cubic Pd₆PbTe (space group Fm3̄m, no. 225)
functional: r2SCAN meta-GGA
G: 37 GPa
modulus of elasticity: 101 GPa

Pt6Cu3H (space group Pmmn), (301) surface, slab: large
functional: r2SCAN meta-GGA
adsorption energy of OH calculated with the r²SCAN functional: 0.29 eV

cubic UZrC₂ (space group Fd3̄m, no. 227), point defect V_C×, at the C-rich extreme
functional: r2SCAN meta-GGA
energy of formation: 1.88 eV

hexagonal Na₂TaW₅N₈ (space group P6̄m2, no. 187)
functional: r2SCAN meta-GGA
V/N: 10.5 A^3/atom

Sr10Ca2Al14O32Te (space group I-4)
functional: r2SCAN meta-GGA
E_form: -3.25 eV atom⁻¹

orthorhombic Tl₂ZrO₃ (space group Pnma, no. 62)
functional: r2SCAN meta-GGA
ρ_calc: 6.85 g/cm^3
signed distance to the hull of all other phases (positive above): 52 meV/atom
atomisation energy per atom: 5.20 eV atom⁻¹

orthorhombic WCoB(001) slab (space group Pnma, no. 62), spin polarization neglected
functional: r2SCAN meta-GGA
surface energy γ: 3.81 J/m^2

monoclinic WO₂
functional: r2SCAN meta-GGA
V/N: 11.1 A^3/atom
experiment: volume = 11.09 Å³/atom (diffraction)